monoclinic ZrMo₂Se₄Te₂ (#8), under biaxial strain of +3% in the (010) plane; rVV10; atomic volume: 25.6 Å^3/atom
triclinic C₁₀H₈Br₂Cl₂P₂Pt (#2); HSE06+D3(BJ) (remark: doubtful); reciprocal of the direction-averaged inverse hole effective mass: 2.679 m_0
cubic Lu₃InC (#221); BLYP; atomic volume: 22.5 Å^3/atom
triclinic C₁₀H₁₄MgN₄O₈ (#2), under biaxial strain of -0.75% in the (001) plane; HSE06+D3; calculated E_gap: 4.81 eV
TaNbB4 (Pmmm); PET-OMat-S (machine-learned potential); ΔE relative to the P6/mmm configuration: 1.302 meV per atom
rhombohedral PbGeS₂O₈ (#166); r2SCAN meta-GGA; average electron effective mass: 0.73 m_0
hexagonal vanadium(II) selenide (#194), under biaxial strain of -2.4% in the (101̄0) plane; r2SCAN meta-GGA (remark: not the ground state); atomic volume: 18.7 Å^3/atom; vs experiment: unstrained VSe (P63/mmc): volume 16.59 Å³/atom (diffraction)
O3-NaRhO₂; r2SCAN meta-GGA; atomic volume: 10.7 Å^3/atom; vs experiment: volume 10.75 Å³/atom (diffraction)
orthorhombic CaLuSi₂ (#38); r2SCAN meta-GGA; E_form: -0.66 eV per atom
KSbF6 (Fm-3m), +1.5% uniaxial strain along [001], other dimensions held; DFT-LDA; total energy per atom referenced to zero strain: 0.256 meV per atom; stress along the uniaxial loading direction (positive for tension): 0.795 GPa
rhombohedral BaSrScNbO₆ (#146); GGA-PBEsol; lowest q = 0 optical phonon frequency ν_opt (minus sign if imaginary): -33.84 cm^-1; ⟨ε∞⟩: 5.124; n∞ (orientational average): 2.264; Δn (ne − no): -0.009
rhombohedral ordered Mg₀.₄Zn₀.₆S₀.₄Te₀.₆ (#160); HSE06 hybrid DFT; calculated E_gap: 1.61 eV
orthorhombic AuPd₄NiSn₂ (#38); EV93; mean density of states in a window of roughly ±0.2 eV centred on EF: 0.442 states/eV per atom
monoclinic Ga₂SSeTe (#6); MVS; calculated E_gap: 1.10 eV
orthorhombic NbMoTi₂O₈ (#21); r2SCAN meta-GGA; spin polarisation near the Fermi level: 78.32 %; largest single-site spin moment (m_max): 2.188 μ_B
cubic TiCrIrZn (#216), uniaxially strained by -3% along [001], zero transverse strain; WC; net spin moment: 0.73 μB per atom
Zr3Co2Cu (P4/mmm), +1% biaxial strain in the (001) plane; MACE-MPA-0 (machine-learned potential); total energy per atom referenced to zero strain: 1.369 meV per atom; half-trace of the in-plane stress tensor (compression negative): 1.326 GPa
monoclinic Ca₂Au₂Cd₃ (#12); GGA-PBEsol; atomic volume: 22.6 Å^3/atom
hexagonal YRh₂Zn₃ (#191); GGA-PBEsol (remark: without LO-TO splitting); highest phonon wavenumber at q = 0 (without LO–TO splitting): 269 cm^-1
orthorhombic elemental nitrogen (#71); TASK; average electron effective mass: 1.70 m_0
orthorhombic ordered In₀.₅Ga₀.₅P₀.₅Sb₀.₅ (#17), with the lattice vectors of InAlPSb; optPBE-vdW; G_Hill: 27.36 GPa; VRH-averaged elastic modulus E: 69.50 GPa; Poisson's ratio (Voigt–Reuss–Hill average): 0.270; longitudinal wave speed cL in a polycrystal: 4.186 km/s; transverse wave speed cT in a polycrystalline solid: 2.349 km/s; ΘD (elastic): 255.6 K
tetragonal Cu₅PdNi₂ (#139); HSE06 hybrid DFT; E_form: 0.01 eV per atom
monoclinic BeCuGaS₃ (#9); GGA-PBEsol; E_form: -0.75 eV per atom
Ca3Cu2Cd2P4 (P-3m1); DFT-LDA; calculated Eg (direct): 0.669 eV
monoclinic C₆H₈N₂O₂Se (#14), with the lattice vectors of C₆H₈N₂O₂S; HSE06+D3(BJ); calculated Eg (direct): 3.781 eV
monoclinic PtTaNbTe₆ (#8), under biaxial strain of -3% in the (001) plane; HSE12s; calculated E_gap: 0.00 eV
hexagonal NbRuGe (#187); GGA-PBEsol; C13: 100.6 GPa; C33: 392.6 GPa; C44: 69.88 GPa; Poisson's ratio (Voigt–Reuss–Hill average): 0.319; longitudinal wave speed cL in a polycrystal: 6.005 km/s; transverse wave speed cT in a polycrystalline solid: 3.094 km/s
BaSrSe2O8 (P-3m1); HSE06 hybrid DFT; E_form: -1.74 eV per atom
tetragonal MnGa₂ (#123); r2SCAN meta-GGA; mean density of states in a window of roughly ±0.2 eV centred on EF: 0.404 states/eV per atom; mean magnitude of the group velocity on the Fermi surface: 6.100 10⁵ m/s; spin polarisation near the Fermi level: -13.01 %; G_Hill: 57.68 GPa; VRH-averaged elastic modulus E: 143.2 GPa; C11: 203.3 GPa
tetragonal Eu₃MgPt₄ (#123); PET-OMat-S (machine-learned potential); lowest q = 0 optical phonon frequency ν_opt (minus sign if imaginary): 36.47 cm^-1
trigonal ordered In₀.₆₂₅Ga₀.₃₇₅Se₀.₈₇₅S₀.₁₂₅ (#156); rev-vdW-DF2; average electron effective mass: 0.09 m_0
tetragonal EuCo₄P₃ (#123), under biaxial strain of -2% in the (001) plane; r2SCAN meta-GGA; net spin moment: 0.86 μB per atom